Task: estimate the DFT (r2SCAN) result for ZrNb2VN4 (space group P2/m) (antiferromagnetic order between adjacent (001) planes).
Answer: V/N 10.8 Å³ per atom

Task: estimate the DFT (r2SCAN) result for Ba2Ag4CuGe3 (space group P-4m2).
Answer: V/N 22.7 Å³ per atom

Task: estimate the PET-MAD-S 1.6+D3(BJ) (machine-learned potential) result for CsKTeSe (space group P3m1) (under uniaxial strain of +2.4% in the [11-20] direction).
Answer: V/N 43.6 Å³ per atom

Q: What does PET-OMAD-S+D3(BJ) (machine-learned potential) give for CS2 (space group C2/c)?
A: The V/N is 23.3 Å³ per atom.

Q: What does DFT (r2SCAN) give for RuRhNi2Cu8 (space group I4/mmm)?
A: The V/N is 11.8 Å³ per atom.

Q: What does B3LYP give for MgB2O4 (space group I4/m)?
A: The V/N is 10.1 Å³ per atom.

Q: What does DFT-PBEsol give for HfZnMn (space group I4mm)?
A: The V/N is 15.4 Å³ per atom.

Q: What does CHGNet 0.3.0 (machine-learned potential) give for La4PSbAs2 (space group Cmmm) (under biaxial strain of -2.25% in the (001) plane)?
A: The V/N is 29.5 Å³ per atom.

Q: What does GAM give for Cd5Se4Te (space group R3m)?
A: The V/N is 32.9 Å³ per atom.

Task: estimate the BEEF-vdW result for La2AsSe (space group C2/c).
Answer: V/N 29.5 Å³ per atom

Task: estimate the HSEsol result for Pd3Cu2In2 (space group R-3m) (under biaxial strain of -1% in the (0001) plane).
Answer: V/N 15.2 Å³ per atom

Q: What does SevenNet-l3i5 (machine-learned potential) give for Sc3Hf2TaCo6 (space group Cmmm)?
A: The V/N is 15.6 Å³ per atom.

Task: estimate the hybrid DFT (HSE06) result for Sr2CoNbO6 (space group Fm-3m).
Answer: V/N 11.6 Å³ per atom

Task: estimate the r²SCAN+rVV10 result for TaSn4S8Se2 (space group P3m1).
Answer: V/N 22.9 Å³ per atom

Task: estimate the MACE-MPA-0 (machine-learned potential) result for In3Te2S2 (space group C2/m).
Answer: V/N 27.7 Å³ per atom

Task: estimate the hybrid DFT (HSE06) result for Bi2WO6 (space group Aea2) (-1.5% biaxial strain in the (001) plane).
Answer: V/N 13.8 Å³ per atom
In the lab, unstrained Bi2WO6 (Pca21) shows a volume of 13.55 Å³/atom (diffraction).

Task: estimate the DFT (r2SCAN) result for Zn4TaNbO9 (space group P3c1).
Answer: V/N 11.0 Å³ per atom

Task: estimate the DFT-PBEsol result for Cs2AgCl (space group Cmcm).
Answer: V/N 42.3 Å³ per atom

Task: estimate the EAM (force field) result for TaAg8 (space group I4/mmm) (at 4 GPa).
Answer: V/N 17.1 Å³ per atom

Task: estimate the WC result for Mo2N (space group P42/mnm).
Answer: V/N 12.3 Å³ per atom
As measured, Mo2N (I41/amd) has a volume of 11.76 Å³/atom (diffraction).

Q: What does DFT (r2SCAN) give for thortveitite-type Sc2Si2O7 (10 GPa)?
A: The V/N is 11.0 Å³ per atom.
Experimentally, Sc2Si2O7 (C2/m) at ambient pressure has a volume of 11.47 Å³/atom (diffraction).

Q: What does DFT (r2SCAN) give for SnTe3 (space group P4/mmm)?
A: The V/N is 32.3 Å³ per atom.

Task: estimate the DFT (LDA) result for Ni7Si (space group P-6m2).
Answer: V/N 10.1 Å³ per atom

Task: estimate the HSE06+D3 result for AgGaP2Se6 (space group P-31c) (under biaxial strain of -1% in the (0001) plane).
Answer: V/N 23.6 Å³ per atom
As measured, unstrained AgGaP2Se6 (P-31c) has a volume of 23.44 Å³/atom (diffraction).